DFT results

[GGA-PBE] CoNiRuSi6 (P3m1, #156): a = 3.838 Å, lattice constant c = 9.700 Å, mass density = 5.195 g/cm3, average nearest-neighbor distance = 2.334 Å, d_min(Ru–first shell) = 2.405 Å, maximum first-shell Ru–neighbour separation r_max = 2.528 Å
[GGA-PBE] MgZnSe2 (R-3m), +2% uniaxial strain along [0001]: a = 3.833 Å, lattice constant c = 19.22 Å, mass density = 5.044 g/cm3, average nearest-neighbor distance = 2.716 Å, d_min(Se–first shell) = 2.701 Å, maximum first-shell Se–neighbour separation r_max = 2.764 Å
[GGA-PBE] As3B2Ga (Imm2, #44), +1% equibiaxial strain in (001): a = 3.625 Å, unit cell dimension b = 10.94 Å, lattice constant c = 5.143 Å, mass density = 5.147 g/cm3, average nearest-neighbor distance = 2.160 Å, d_min(B–first shell) = 2.111 Å
[GGA-PBE] AlO6Pb2V (P4/mmm, #123), P = 4 GPa: a = 3.843 Å, lattice constant c = 7.691 Å, mass density = 8.601 g/cm3, average nearest-neighbor distance = 2.043 Å, avg. NN distance at the Al site (6 neighbors) = 1.942 Å
[GGA-PBE] ordered Mg0.75Zn0.25Te (P-43m, #215), +1% equibiaxial strain in (111): a = 6.456 Å, mass density = 4.005 g/cm3, average nearest-neighbor distance = 2.750 Å, d_min(Mg–first shell) = 2.813 Å, maximum first-shell Mg–neighbour separation r_max = 2.827 Å, ε_zz (z normal to the (111) plane) = -0.749 %
[PBE+U] InMnO3 (P63cm): a = 6.007 Å, lattice constant c = 11.62 Å; vs experiment: a = 5.891, c = 11.48 Å (hexagonal)
[r²SCAN] Pt3PdGeSi3 (Pm): a = 5.650 Å, unit cell dimension b = 3.599 Å, lattice constant c = 6.044 Å, mass density = 11.46 g/cm3, average nearest-neighbor distance = 2.433 Å, angle β between the conventional lattice vectors a and c = 90.15 degrees
[LDA] Al7CoCu4Ir4 (Cmm2, #35): a = 5.037 Å, unit cell dimension b = 7.924 Å, lattice constant c = 10.31 Å, mass density = 10.26 g/cm3, average nearest-neighbor distance = 2.512 Å, d_min(Al–first shell) = 2.502 Å
[GGA-PBE] NaLiC2 (C2/c): a = 6.438 Å, unit cell dimension b = 6.159 Å, lattice constant c = 6.144 Å, mass density = 1.495 g/cm3, average nearest-neighbor distance = 1.820 Å, angle β between the conventional lattice vectors a and c = 100.2 degrees
[PBE+D3(BJ)] AlB2N3 (P3m1, #156): a = 2.612 Å, lattice constant c = 17.80 Å, mass density = 2.861 g/cm3, average nearest-neighbor distance = 1.620 Å
[GGA-PBE] Al2PBi (R3m), +1.5% biaxial strain in the (11-20) plane: a = 4.237 Å, lattice constant c = 21.09 Å, mass density = 4.521 g/cm3, average nearest-neighbor distance = 2.504 Å, d_min(P–first shell) = 2.408 Å, maximum first-shell P–neighbour separation r_max = 2.549 Å
[rev-vdW-DF2] Mo3SeTe7W (P3m1, #156), uniaxially strained by +1.5% along [11-20]: a = 3.510 Å, lattice constant c = 27.80 Å, mass density = 8.010 g/cm3, average nearest-neighbor distance = 2.700 Å, d_min(W–first shell) = 2.727 Å, maximum first-shell W–neighbour separation r_max = 2.740 Å
[PBE+D3(BJ)] HfPtSe4 (P2/m), -2.4% biaxial strain in the (100) plane: a = 6.022 Å, unit cell dimension b = 3.651 Å, lattice constant c = 5.952 Å, mass density = 8.756 g/cm3, average nearest-neighbor distance = 2.569 Å, d_min(Se–first shell) = 2.537 Å
[PBE+D3(BJ)] BiIn2SbTe6 (R3m, #160): a = 4.311 Å, lattice constant c = 58.59 Å, mass density = 7.005 g/cm3, average nearest-neighbor distance = 2.996 Å, d_min(In–first shell) = 2.910 Å, maximum first-shell In–neighbour separation r_max = 3.114 Å
[GGA-PBE] pentaniobium trisilicide (Nb5Si3) (P63/mcm, #193), P = 6 GPa: a = 7.492 Å, lattice constant c = 5.216 Å, mass density = 7.189 g/cm3, average nearest-neighbor distance = 2.590 Å, d_min(Nb–first shell) = 2.584 Å, maximum first-shell Nb–neighbour separation r_max = 3.228 Å; vs experiment: Nb5Si3 (hexagonal, P63/mcm) at ambient pressure: density 7.05 g/cm³ (stabilized by carbon, nitrogen and boron); Nb5Si3 (γ, Mn5Si3 type (D88), P63/mcm) at ambient pressure: a = 7.536, c = 5.248 Å
[GGA-PBEsol] rubidium azide (RbN3) (P4/mmm, #123): a = 3.723 Å, lattice constant c = 5.537 Å, mass density = 2.759 g/cm3, average nearest-neighbor distance = 1.657 Å; vs experiment: RbN3 (tetragonal F5_2, I4/mcm): density 2.787 g/cm³
[r²SCAN] AgCs6CuO2 (P-6m2, #187), -1.5% equibiaxial strain in (0001): a = 7.921 Å, lattice constant c = 7.200 Å, mass density = 4.249 g/cm3, average nearest-neighbor distance = 3.049 Å, d_min(O–first shell) = 2.821 Å, maximum first-shell O–neighbour separation r_max = 2.821 Å
[GGA-PBE] Pt4Ni4GeSi7 (Pm), -1.2% biaxial strain in the (001) plane: a = 7.893 Å, unit cell dimension b = 3.475 Å, lattice constant c = 8.092 Å, mass density = 9.651 g/cm3, average nearest-neighbor distance = 2.351 Å, d_min(Ge–first shell) = 2.405 Å
[GGA-PBEsol] Sb (Pm-3m): a = 3.054 Å, mass density = 7.100 g/cm3, average nearest-neighbor distance = 3.054 Å; vs experiment: a = 3.16 Å (diffraction); Sb (grey, R-3m): density 6.68 g/cm³ (293 K)
[GGA-PBEsol] ordered AlP0.5As0.5 (R3m, #160), +3% equibiaxial strain in (0001): a = 4.060 Å, lattice constant c = 19.02 Å, mass density = 2.934 g/cm3, average nearest-neighbor distance = 2.414 Å, d_min(Al–first shell) = 2.374 Å, maximum first-shell Al–neighbour separation r_max = 2.478 Å
[r²SCAN] HfNiRu2Si4 (Pm, #6), uniaxially strained by -0.5% along [001]: a = 6.054 Å, unit cell dimension b = 3.077 Å, lattice constant c = 6.157 Å, mass density = 7.989 g/cm3, average nearest-neighbor distance = 2.358 Å, d_min(Ru–first shell) = 2.438 Å
[GGA-PBE] orthorhombic barium difluoride (Pnma, #62): a = 6.791 Å, unit cell dimension b = 4.109 Å, lattice constant c = 7.987 Å, mass density = 5.225 g/cm3, average nearest-neighbor distance = 2.647 Å; vs experiment: density 5.409 g/cm³ (orthorhombic)
[GGA-PBE] CrZrF6 (Fm-3m): a = 8.250 Å, mass density = 3.043 g/cm3, average nearest-neighbor distance = 2.038 Å
[GGA-PBE] Al3Cu2 (P-3m1, #164), +1.6% equibiaxial strain in (0001): a = 4.209 Å, lattice constant c = 5.011 Å, mass density = 4.494 g/cm3, average nearest-neighbor distance = 2.478 Å, d_min(Cu–first shell) = 2.459 Å, maximum first-shell Cu–neighbour separation r_max = 2.899 Å; vs experiment: unstrained Al3Cu2 (P-3m1): a = 4.106, c = 5.094 Å (powder)
[r²SCAN] As2MoP2W (Cm, #8), +1% equibiaxial strain in (100): a = 11.41 Å, unit cell dimension b = 3.263 Å, lattice constant c = 5.214 Å, mass density = 8.411 g/cm3, average nearest-neighbor distance = 2.363 Å, d_min(As–first shell) = 2.291 Å
[PBE+U] AsGd4Ni (P4/mcc, #124): a = 6.969 Å, lattice constant c = 6.401 Å
[rev-vdW-DF2] MoVTe2Se2 (P3m1): a = 3.435 Å, lattice constant c = 13.29 Å, mass density = 6.850 g/cm3, average nearest-neighbor distance = 2.585 Å, d_min(Mo–first shell) = 2.556 Å, maximum first-shell Mo–neighbour separation r_max = 2.725 Å
[GGA-PBEsol] PtPdSi (Pm): a = 6.388 Å, unit cell dimension b = 3.519 Å, lattice constant c = 6.467 Å, mass density = 12.93 g/cm3, average nearest-neighbor distance = 2.438 Å, angle β between the conventional lattice vectors a and c = 119.2 degrees
[r2SCAN+rVV10] S3Se2Te3W4 (Pm, #6), +1.5% equibiaxial strain in (001): a = 6.065 Å, unit cell dimension b = 3.357 Å, lattice constant c = 13.82 Å, mass density = 8.098 g/cm3, average nearest-neighbor distance = 2.547 Å, d_min(Se–first shell) = 2.509 Å
[r²SCAN] Au9HgSn2 (C2, #5), +2% equibiaxial strain in (001): a = 9.267 Å, unit cell dimension b = 5.324 Å, lattice constant c = 9.714 Å, mass density = 16.02 g/cm3, average nearest-neighbor distance = 2.857 Å, d_min(Sn–first shell) = 2.850 Å
[r²SCAN] moganite (silicon(IV) oxide) (C2/c, #15): a = 13.81 Å, unit cell dimension b = 4.858 Å, lattice constant c = 8.723 Å, mass density = 2.629 g/cm3, average nearest-neighbor distance = 1.612 Å, angle β between the conventional lattice vectors a and c = 128.9 degrees; vs experiment: SiO2 (amorphous, fused quartz glass): density 2.2 g/cm³ (293 K)
[GGA-PBEsol] C40 tantalum disilicide (P6422, #181): a = 4.765 Å, lattice constant c = 6.555 Å, mass density = 9.166 g/cm3, average nearest-neighbor distance = 2.566 Å, d_min(Si–first shell) = 2.550 Å, maximum first-shell Si–neighbour separation r_max = 3.312 Å; vs experiment: a = 4.773, c = 6.552 Å (CrSi2 type), density 9.1 g/cm³ (C40)